Calculated properties

* CdSrBaP2 [Cmc21, No. 36]: PBE0 volume 29 Å³/atom
* Ga2Mn3VC2 [P3m1, No. 156]: PET-OMat-S (machine-learned potential) volume 11 Å³/atom
* Cs2NiPdCoS4 [C2/m]: HSE06 volume 26 Å³/atom
* Hf2ZrCo3Zn3In3 [Imm2]: PBEsol volume 16 Å³/atom
* GaBrI2 [C2/m, No. 12]: LDA volume 37 Å³/atom
* ordered Ga0.75Al0.25P [R3m, No. 160]: PET-OMAD-S+D3(BJ) (machine-learned potential) volume 20 Å³/atom
* Zr3Sn [Cmcm]: r2SCAN volume 22 Å³/atom; vs measured: Zr3Sn (Pm-3n): volume 22.31 Å³/atom (diffraction)
* NbSn2S3Se3 [P3m1, No. 156], under an applied pressure of 2 GPa: rVV10 volume 23 Å³/atom